rhombohedral CdO$_{2}$Zn (R3m) by PBE+D4 => atomic volume 14.3 Å³ per atom
tetragonal As$_{2}$Co$_{2}$Sr (I4/mmm) by PBEsol => atomic volume 17.6 Å³ per atom
tetragonal BaPbSe$_{6}$Sn$_{2}$ (P4/mmm) by LDA => atomic volume 28.8 Å³ per atom
rhombohedral MgO$_{5}$Zn$_{4}$ (R3m) by SevenNet-l3i5+D3(BJ) (machine-learned potential) => atomic volume 12.1 Å³ per atom
trigonal Mo$_{2}$S$_{3}$Se (P3m1) by PBE+D3(BJ) => atomic volume 17.8 Å³ per atom
Mg2CdZnO4 (P3m1), P3m1 order with 30% unlike pairs by r2SCAN => atomic volume 12.9 Å³ per atom
trigonal Co$_{6}$Ge$_{3}$Si$_{3}$Ti (P3m1), -3% biaxial strain in the (0001) plane by PBE => atomic volume 11.8 Å³ per atom
PdNiSi2 (Pmn21) by PBEsol => atomic volume 13.2 Å³ per atom
α-Zr (P6$_{3}$/mmc), +2% uniaxial strain along [11-20] by r2SCAN => atomic volume 23.7 Å³ per atom; vs experimental value: unstrained Zr (P63/mmc): volume 23.28 Å³/atom (diffraction)
rhombohedral Bi$_{2}$MnSe$_{2}$Te$_{2}$ (R3m), -2% biaxial strain in the (0001) plane by rev-vdW-DF2 => atomic volume 28.2 Å³ per atom
cubic MoRu$_{3}$ (Pm$\bar{3}$m) by PBEsol => atomic volume 13.8 Å³ per atom
rutile-type Br$_{2}$Ca by PBE => atomic volume 34.5 Å³ per atom; vs experimental value: Br2Ca (Pnnm): volume 32.74 Å³/atom (diffraction)
TiW4Ru5 (P4/mmm), +2.4% biaxial strain in the (001) plane by r2SCAN => atomic volume 15.1 Å³ per atom
orthorhombic O$_{6}$Pb$_{3}$Te (Cmcm) by rVV10 => atomic volume 20.8 Å³ per atom
orthorhombic BaCa$_{2}$O$_{9}$Ti$_{3}$ (Cmmm), at 4.5 GPa by LDA => atomic volume 11.2 Å³ per atom
tetragonal O$_{6}$Pb$_{2}$TiZr (P4/mmm) by PBEsol => atomic volume 13.2 Å³ per atom
monoclinic Al$_{2}$GaN$_{6}$Sc$_{3}$ (Cm) by PBEsol => atomic volume 12.4 Å³ per atom
rhombohedral GaInN$_{2}$ (R3m), -1.2% biaxial strain in the (0001) plane by PBE => atomic volume 13.7 Å³ per atom
hexagonal CrN (P$\bar{6}$m2), +1.2% biaxial strain in the (11-20) plane by PET-OMAD-S (machine-learned potential) => atomic volume 7.9 Å³ per atom; vs experimental value: unstrained CrN (Fm-3m): volume 8.92 Å³/atom (diffraction)
monoclinic Cd$_{2}$I$_{3}$P$_{3}$Si$_{2}$ (Cm), at 1 GPa by LDA => atomic volume 23.0 Å³ per atom
Mo12Pt2AgAl (P2/m) by LAK => atomic volume 16.1 Å³ per atom
NbZrCN (P4/mmm), at 4 GPa by PET-OMat-S (machine-learned potential) => atomic volume 11.7 Å³ per atom
tetragonal C$_{2}$NbTa (P4/mmm) by PBE => atomic volume 11.2 Å³ per atom
WC-type CV, -2% biaxial strain in the (0001) plane by MACE-MPA-0 (machine-learned potential) => atomic volume 9.2 Å³ per atom; vs experimental value: unstrained CV (Fm-3m): volume 9.14 Å³/atom (diffraction)